At the WC level, monoclinic KLaO6TiZr (P2/m) shows a computed minimum direct band gap of 2.415 eV. According to r²SCAN, trigonal As2Mg2Sr (P-3m1) has a computed minimum direct band gap of 2.270 eV. At the rev-vdW-DF2 level, tetragonal O2SnZn (P4mm) shows a computed minimum direct band gap of 1.918 eV. According to PBE, monoclinic Li2O2Pb (C2/c) has a computed minimum direct band gap of 2.540 eV. According to GFN1-xTB (tight binding), a 2D sheet of MoS2Se2W (+0.8% biaxial strain in its plane) has a computed minimum direct band gap of 1.614 eV. At the GW (G0W0 from LDA) level, trigonal ordered In0.5Ga0.5P (P3m1) shows a computed minimum direct band gap of 1.041 eV. When In0.5Ga0.5P (alloy, F-43m) is measured, the band gap is 1.9 eV (298 K, direct, random alloy (disordered Ga/In)). At the LDA level, PbGe3Se4 (Pm) (+3% biaxial strain in the (001) plane, other dimensions held) shows a computed minimum direct band gap of 0.694 eV. According to HSE06@PBE, a 2D sheet of tin monoxide (-3% uniaxial strain along a shortest lattice vector) has a computed minimum direct band gap of 4.122 eV. According to PBEsol, YIn4N5 (I4/m) (+1.5% biaxial strain in the (001) plane, other dimensions held) has a computed minimum direct band gap of 0.590 eV. At the PBE0 level, trigonal Al2NP (P3m1) shows a computed minimum direct band gap of 1.274 eV. According to rev-vdW-DF2, ZrGeO4 (P321) (at 0.5 GPa) has a computed minimum direct band gap of 3.925 eV. According to HSE06@PBE, orthorhombic tantalum(V) nitride (Cmcm) has a computed minimum direct band gap of 2.625 eV. At the PBE level, a 2D sheet of Sb2SeTe2 (+1% biaxial strain in its plane) shows a computed minimum direct band gap of 0.920 eV. According to r²SCAN, trigonal MgPbSeTe (P3m1) (on the lattice of PbCdSeTe) has a computed minimum direct band gap of 1.675 eV. At the HSE06 level, trigonal lanthanum indate (P3m1) shows a computed minimum direct band gap of 3.243 eV. At the HSE06@PBE level, hexagonal potassium selenide (P6_3/mmc) (at 0.5 GPa) shows a computed minimum direct band gap of 2.543 eV. At the HSE03 level, rhombohedral InN2Y (R-3m) shows a computed minimum direct band gap of 2.866 eV. At the HSE06@PBE level, hexagonal CaGa2P2 (P6_3/mmc) (+2.4% biaxial strain in the (0001) plane) (remark: doubtful: the step to a band edge, which was taken from another method's bands, may not hold here) shows a computed minimum direct band gap of 0.770 eV. According to r²SCAN0, orthorhombic Ge5Si (Imm2) (+1% biaxial strain in the (001) plane) (remark: doubtful: the step to a band edge, which was taken from another method's bands, may not hold here) has a computed minimum direct band gap of 1.892 eV. At the GW (G0W0 from PBEsol) level, Cu2InGaO4 (P2/m) (-3% uniaxial strain along [100]) shows a computed minimum direct band gap of 1.872 eV. At the PBE0@PBE level, rhombohedral ordered Ge1.5Si1.5N4 (R3) (-0.75% uniaxial strain along [0001]) shows a computed minimum direct band gap of 5.170 eV. At the r²SCAN level, baddeleyite (zirconia) shows a computed minimum direct band gap of 4.197 eV. As measured, it has a smallest direct gap of 5.3 eV (monoclinic, electron energy loss spectroscopy). At the PBEsol level, a 2D sheet of BiSbSe3 (+1.2% biaxial strain in its plane) shows a computed minimum direct band gap of 0.978 eV. At the GW (G0W0 from PBE) level, tetragonal GeSi5 (I-4m2) shows a computed minimum direct band gap of 1.117 eV. At the HSE06 level, hexagonal H6KMgSc (P-6m2) shows a computed minimum direct band gap of 2.250 eV. According to r²SCAN+rVV10, trigonal AlIn2P3 (P3m1) has a computed minimum direct band gap of 1.645 eV. At the HSE06@PBE level, PbZrTe3 (P4mm) shows a computed minimum direct band gap of 1.280 eV. According to revPBE, orthorhombic calcium fluoride (Pmc2_1) (+3.38% shear strain between [100] and [010]) has a computed minimum direct band gap of 6.667 eV. When unstrained CaF2 (Fm-3m) is measured, the smallest direct gap is 12.1 eV (far-UV reflectance). At the HSE06@PBE level, orthorhombic KLaO6Zr2 (Imm2) shows a computed minimum direct band gap of 5.739 eV. According to HSE06@PBE, Ga5AlN6 (R3) has a computed minimum direct band gap of 3.598 eV. At the LDA level, β-tridymite silica (P6_3/mmc) shows a computed minimum direct band gap of 5.302 eV. In experiments on SiO2 (P42/mnm), the optical gap is 8.75 eV (single crystal, 290 K, optical absorption threshold). According to PBEsol, monoclinic Al4O8Si (C2/m) (at 1.5 GPa) has a computed minimum direct band gap of 4.689 eV. In the lab, Al4O8Si (mullite, Pbam) at ambient pressure shows a band gap of 7.7 eV (single crystal, 2:1-mullite).